Computed values

Compound, Space group, System, Functional, Remark, Result, experimental value
rhombohedral Ba2AuN, R3m, -, MACE-MPA-0 (machine-learned potential), -, Debye temperature derived from elastic moduli 155.5 K, -
SnO, Cmce, at 6 GPa, HSE06+D3, -, volume 15.4 Å3/atom, SnO (P4/nmm) at ambient pressure: volume = 17.48 Å³/atom (diffraction)
CsCl-type cobalt monosilicide, Pm-3m, antiferromagnetic order between adjacent (001) planes, rVV10, -, volume 10.8 Å3/atom, -
CaCo5, P6/mmm, +3.6% shear strain between [11-20] and [1-100], MGGAC, "doubtful: the cells may be in different spin or electronic states, so their differences needn't come from the stated change", magnetic moment per atom 1.42 μ_B/atom, -
monoclinic AlBPSb, Pm, "(001) biaxial strain, ε = -3%", DFT-PBEsol, -, "near-Fermi-level density of states (DOS, window half-width ≈ 0.2 eV) 0.204 states/eV per atom; elastic strain energy 11.11 meV/atom; mean in-plane stress (negative in compression) -3.004 GPa", -
orthorhombic TaNbZr2Ti4As4, Amm2, -, DFT-PBEsol, -, volume 16.5 Å3/atom, -
Ir3Pb7, Im-3m, on the lattice of Ir3Sn7, DFT-PBEsol, -, "near-Fermi-level density of states (DOS, window half-width ≈ 0.4 eV) 0.445 states/eV per atom", -
trigonal ordered MnS0.75Se0.25, P3m1, -, SevenNet-l3i5 (machine-learned potential), -, lowest optical-branch frequency at the BZ center (negative for an imaginary mode) 38.15 cm⁻¹, -